First-principles data

r2SCAN+D4 gives HgISSc [Pmmn] an energy of formation of -1.4 eV/atom.

r2SCAN+rVV10 predicts that AsO₄Rb₃ [Pnma] has a net moment of 0.0 μB/atom.

r²SCAN predicts that Cs₃CuSe₄Ti [P2/c] has a volume of 38 Å³/atom.

r2SCAN+rVV10 predicts that GeSSe₃Sr₃ [R3m] has a density of 4.37 g/cm³, an energy above competing phases of 37 meV/atom and a cohesive energy of 4.49 eV/atom.

r2SCAN+rVV10 gives IrO₃Tl [P6₃/mmc] a volume of 15 Å³/atom.

r²SCAN gives ScHfP2 [R-3m] a density of 6.50 g/cm³, an energy above competing phases of 7 meV/atom, a cohesive energy of 5.87 eV/atom and a states at Fermi level of 0.35 per eV per atom.

r²SCAN gives Au₄Hf [I4/m] a net moment of 0.0 μB/atom.

isotropic Eliashberg theory in PBEsol predicts that Nb₃Ru₄Sc [Im3̄m] has a superconducting temperature by isotropic Eliashberg theory of 19.6 K.

HSE06 predicts that HgTaO3 [C2/m] has an energy of formation of -2.1 eV/atom.

r²SCAN predicts that Ba₃O₄ [I4/mmm] has a density-of-states mass of the electrons of 0.96 mₑ, an electron mass in the lightest direction of 0.44 mₑ, an electron mass in the heaviest direction of 7.26 mₑ, an electrons' distance to the next band at their edge of 1.17 eV, a density-of-states mass of the holes of 4.48 mₑ and a hole mass in the lightest direction of 0.71 mₑ.

r²SCAN gives Ba₈CaO₁₈Te₃ [P2₁/c] an electronic permittivity of 3.76, a lowest optical vibration at Γ of 39 cm⁻¹ and a highest vibration at Γ, with the longitudinal shift of 722 cm⁻¹.

r²SCAN gives FeMoV [I4mm] a spin polarisation of the current of 0.0 %, a lowest plasma frequency of any direction of 3.06 eV, a highest plasma frequency of any direction of 3.48 eV, a resistivity times mean free path of 16.9 10⁻¹⁶ Ω m², a resistivity times mean free path, along the best axis of 16.3 10⁻¹⁶ Ω m² and a resistivity times mean free path, along the worst axis of 17.2 10⁻¹⁶ Ω m².

r²SCAN gives AgAlCl₄ [Pmn2₁] a net moment of 0.0 μB/atom.

r²SCAN predicts that Ag₂Al₅Li [R3̄m] has a phonon-limited resistivity at 300 K along the best direction of 7.91 μΩ cm, a ratio of the highest to the lowest resistivity by direction of 1.67, a phonon-limited resistivity at 77 K by Ziman's formula in r2SCAN of 1.04 μΩ cm, a rise of the phonon-limited resistivity with temperature at 300 K in r2SCAN of 0.39 % per K, a Drude lifetime of the electrons at 300 K in r2SCAN of 12.7 fs and a plasma energy in r2SCAN of 6.50 eV.

r²SCAN gives orthorhombic Ge₂Mo a net moment of 0.0 μB/atom.

r²SCAN gives Rh2NbSn [I4/mmm] a computed band gap of 0.0 eV.

phonons alone in r2SCAN, at 300 K predicts that MgScSn₂ [P4/mmm] has a mean free path of electrons at 300 K in r2SCAN of 5.5 nm.

r²SCAN gives CaS₂Y [R3̄m] an energy of formation of -2.4 eV/atom.

Boltzmann transport at a constant relaxation time (r2SCAN's bands fitted to HSE06's, with spin-orbit coupling) predicts that H₄PdSr₂ [Pnma] (temperature: 600, bands: hse06, doping: 20) has a Seebeck coefficient with 10²⁰ holes per cm³ at 600 K from the bands alone of 255 μV/K, a conductivity mass with 10²⁰ holes per cm³ at 600 K of 1.26 mₑ, a complexity factor with 10²⁰ holes per cm³ at 600 K of 1.5, a peak power factor with holes at 600 K for 10 fs of 18.4 μW/(cm K²), a peak power factor with holes at 600 K for 10 fs along the best axis of 25.0 μW/(cm K²) and a ratio of the best axis's peak power factor with holes at 600 K to the worst axis's at that doping of 2.2.

GGA-PBEsol gives AlYZn [P6̄2m] a density of 5.04 g/cm³ and a states at Fermi level of 0.22 per eV per atom.

DD-r2SCANH with spin-orbit coupling predicts that AgS₂Y [R3̄m] has an excess of the least direct gap over the band gap by DD-r2SCANH of 0.30 eV.

r²SCAN gives zeta-C₃Nb₄ a density of 7.74 g/cm³, an energy above competing phases of 27 meV/atom, a cohesive energy of 7.59 eV/atom and a states at Fermi level of 0.26 per eV per atom.

r2SCAN+D4 gives MoO₂S [Amm2] a volume of 17 Å³/atom.

G0W0 from r2SCAN predicts that CdHgSiTe₄ [P4̄2₁m] (start: r²SCAN) has a least direct gap by G0W0 from r2SCAN of 1.98 eV and an excess of the least direct gap over the band gap by G0W0 from r2SCAN of 0.00 eV.

r2SCAN+U gives Co₃CuO₄ [C2/m] a net moment of 0.2 μB/atom.

r2SCAN+rVV10 predicts that BiCs₃F₆ [Fm3̄m] has a density of 4.78 g/cm³ and a cohesive energy of 3.84 eV/atom.

r2SCAN+rVV10 predicts that Ag₂KP [P4/nmm] has a static permittivity of 10.

r²SCAN predicts that SrNi9P5 [P63/mmc] has a volume of 13 Å³/atom.

r2SCAN with independent particles and HSE06's gap, where absorption reaches 1 per μm predicts that F₅InSn₂ [P1̄] (remark: by direct transitions alone, 0.28 eV above the indirect gap) has a photon energy at which absorption reaches 1 per μm of 3.60 eV.

In the lab, BiO3Sr (P21/c) shows a volume of 15.38 Å³/atom (diffraction). r²SCAN predicts that BiO₃Sr [R3] has a volume of 16 Å³/atom.

r2SCAN+D4 gives AuBrH₃N [P2₁/m] an energy of formation of -0.4 eV/atom.

r2SCAN+rVV10 gives MgNa₂S₄Sn [I4̄] a density of 2.65 g/cm³, an energy above competing phases of 57 meV/atom and a cohesive energy of 3.64 eV/atom.